At the GGA-PBE level, Ga₃P₂As (Cc) shows an atomic volume of 22.1 Å^3/atom.
At the LDA level, ZrTiO₄ (P2₁2₁2) shows a calculated minimum direct band gap of 2.623 eV. In the lab, ZrTiO4 (alloy, Pbcn) shows a band gap of 3.65 eV (diffuse reflectance at room temperature).
At the r²SCAN level, a 2D sheet of SnAsSe₃ (uniaxially strained in-plane by +4.8%, normal to a shortest lattice vector, remaining dimensions unchanged) shows an IP of 5.49 eV.
According to PBE+D3(BJ), Mo4S4SeTe3 (Cm) has an atomic volume of 20.1 Å^3/atom.